First-principles data

We ran LDA on Ni3Sn4 [C2/m, no. 12] (ε_[001] = -1.5%, uniaxial) and found that its DOS near E_F (about ±0.2 eV) is 0.415 states/eV per atom.
We ran PBE on Hf2Se6Zr [P-3m1, no. 164] and found that its average volume per atom is 23.6 Å³ per atom.
When ZrNiAl [P-62m] (-4.5% biaxial strain in the (0001) plane, other dimensions held) is calculated with PBEsol, the computed band gap is 0.00 eV.
When Bi2Sb2Se3Te3 [Cm, no. 8] (ε_[010] = -1%, uniaxial) is calculated with PBE+D3(BJ), the strain-induced change in total energy is 0.526 meV/atom and the uniaxial tensile stress (negative in compression) is -0.559 GPa.
We ran MACE-MPA-0 (machine-learned potential) on BaO3Zr [P63/mmc, no. 194] and found that its average volume per atom is 18.0 Å³ per atom. In the lab, BaO3Zr (Pm-3m) shows a volume of 14.73 Å³/atom (diffraction).
When H4Mg3O5 [P-3m1, no. 164] (+2% [1-100] uniaxial strain, lateral dimensions fixed) is calculated with rev-vdW-DF2, the conduction-band effective mass is 0.43 mₑ.
When Ga2AsSb [P-4m2] (at 2 GPa) is calculated with PBEsol, the lattice constant a is 4.141 Å, the unit cell dimension c is 11.63 Å, the density is 5.598 g cm⁻³, the mean NN distance is 2.516 Å, the min. Ga–1NN distance is 2.473 Å and the d_max from Ga to its first coordination shell is 2.589 Å.
When AsGa4P2Sb [P1, no. 1] (lattice fixed to that of In4P2AsSb) is calculated with LDA, the computed band gap is 0.00 eV.
We ran MACE-MPA-0 (machine-learned potential) on OSnTi2 [Cmmm, no. 65] (remark: without LO-TO splitting) and found that its highest Γ-point phonon frequency is 456 1/cm.
When NbO4Y [P21, no. 4] (ε_[001] = +1.5%, uniaxial) is calculated with PBEsol, the lattice constant a is 5.151 Å, the lattice parameter b is 5.161 Å, the unit cell dimension c is 5.416 Å, the density is 5.729 g cm⁻³, the mean NN distance is 2.013 Å and the min. Nb–1NN distance is 1.910 Å. When unstrained NbO4Y (C2/c) is measured, the density is 5.52 g/cm³.
When SrRuO3 [Cmcm] (at 5 GPa) is calculated with PBE, the N(E_F) is 0.422 states/eV per atom.
We ran PBEsol on ordered Ga0.5Al0.5P [R3m, no. 160] and found that its lattice constant a is 3.857 Å, its unit cell dimension c is 18.90 Å, its density is 3.246 g cm⁻³, its mean NN distance is 2.361 Å, its min. Ga–1NN distance is 2.360 Å and its d_max from Ga to its first coordination shell is 2.362 Å.